DFT (LDA) gives Ti2SiGe in Pmmm (+3% biaxial strain in the (001) plane) a mean atomic volume of 14.8 A^3/atom. DFT-PBE gives Cd3 Se1 Te2 in P3m1 (+1% uniaxial strain along [1-100]) a mean atomic volume of 34.2 A^3/atom. SevenNet-0 (machine-learned potential) gives LiGaSSe in I212121 a mean atomic volume of 22.3 A^3/atom. SCAN gives CuAu-ordered InGaSb2 a mean atomic volume of 31.6 A^3/atom. PET-MAD-S 1.6 (machine-learned potential) gives Bi1 Ga1 In1 Sb1 in R3m (+3% biaxial strain in the (10-10) plane) a mean atomic volume of 35.0 A^3/atom. DFT-r2SCAN predicts that NASICON-type RbSn2P3O12 (+0.8% uniaxial strain along [0001]) has a mean atomic volume of 13.5 A^3/atom. In the lab, unstrained RbSn2P3O12 (R-3) shows a volume of 13.39 Å³/atom (293 K, diffraction). PET-OMAD-S (machine-learned potential) gives titanium mercury nitride (Ti2HgN2) in P4mm (at 10 GPa) a mean atomic volume of 14.5 A^3/atom. PET-OMat-S (machine-learned potential) gives Ge2Si3 in Imm2 (-0.5% uniaxial strain along [001]) a mean atomic volume of 21.6 A^3/atom. PET-OMAD-S (machine-learned potential) gives intermetallic Ir2Cu in I4/mcm (+1% biaxial strain in the (001) plane) a mean atomic volume of 13.6 A^3/atom. MACE-MPA-0 (machine-learned potential) predicts that MgHg2Zn2S5 in Imm2 has a mean atomic volume of 23.3 A^3/atom. DFT-PBE gives K2Ni3SiAs4 in C222 a mean atomic volume of 20.5 A^3/atom. DFT (LDA) gives C8 Si7 Sn1 in Pm a mean atomic volume of 10.7 A^3/atom. DFT-PBE predicts that Ge1 Si1 Sn3 in R3m (-1% biaxial strain in the (0001) plane) has a mean atomic volume of 30.0 A^3/atom. DFT-r2SCAN predicts that InBC in P63/mmc has a mean atomic volume of 12.3 A^3/atom. MACE-MPA-0 (machine-learned potential) gives sodium lithium chromium fluoride (NaLiCr2F8) in Immm a mean atomic volume of 12.8 A^3/atom. vdW-DF-cx predicts that Re3MoO12 in I4mm (at 6 GPa) has a mean atomic volume of 13.1 A^3/atom. EAM (force field) predicts that intermetallic CoNi2Cu2 in R3m (+1% biaxial strain in the (0001) plane) has a mean atomic volume of 11.5 A^3/atom. PET-MAD-S 1.6 (machine-learned potential) predicts that C1 Ge2 Hf1 Si2 in P3m1 has a mean atomic volume of 19.2 A^3/atom. PET-MAD-S 1.6 (machine-learned potential) predicts that cadmium zinc telluride (CdZn3Te4) in Amm2 has a mean atomic volume of 30.1 A^3/atom. DFT-r2SCAN predicts that Al1 B1 In2 N4 in I-4 has a mean atomic volume of 11.2 A^3/atom. rigid-ion Morse (force field) gives barium tin titanium oxide (Ba2SnTiO6) in Amm2 (remark: doubtful) a mean atomic volume of 13.4 A^3/atom. GFN1-xTB (tight binding) predicts that AgCuCl2 in R-3m (at 8 GPa) has a mean atomic volume of 17.2 A^3/atom. DFT-PBE gives lanthanum cadmium germanide (La2CdGe) in Amm2 a mean atomic volume of 29.6 A^3/atom. MACE-MPA-0 (machine-learned potential) gives Na6 O1 S5 in P3 (-1% uniaxial strain along [1-100]) a mean atomic volume of 22.6 A^3/atom.